Crystal	Symmetry	Case	observed	Theory	Remark	Result
Mg2Sc2N2SO	I4/mmm	-	-	OFR2	doubtful: the cell and its end members may not have kept one structure	energy of mixing from MgScNO and MgScNS in the P4/mmm structure 49.14 meV/atom
GaS	R-3m	-	GaS (P63/mmc): formation enthalpy -210 kJ/mol, or -1.088 eV/atom (298 K)	RPA@r2SCAN	-	energy of formation -0.9 eV per atom
La2AuZnSi2	P-6m2	-	-	vdW-DF-C09	-	volume 23 Å³ per atom
Mn2SnNi9	P-3m1	-	-	MACE-MPA-0 (machine-learned potential)	-	elastic constant C44 78.46 GPa; Poisson's ratio (Hill average) 0.289; longitudinal speed of sound in a polycrystal 5.874 km/s; transverse speed of sound in a polycrystal 3.200 km/s; elastic Debye temperature 465.1 K
1T-PdS2	-	in the unit cell of PdSe2	-	LDA	-	lowest optical phonon at the zone centre (negative if imaginary) 218.8 cm⁻¹
Sb2B3P4As	R3m	in the unit cell of Al2B3P4As	-	HSE06	-	calculated band gap 0.0 eV
In2Al2N3As	Pm	-1% (001) biaxial strain	-	SOGGA	-	density of states within about 0.2 eV of the Fermi level 0.130 states/eV per atom; energy relative to the unstrained cell 2.135 meV/atom; mean in-plane stress, positive in tension -2.153 GPa
Nb6RuAu	Pm-3	-	-	PBEsol	-	resistivity at 300 K 54 μΩ cm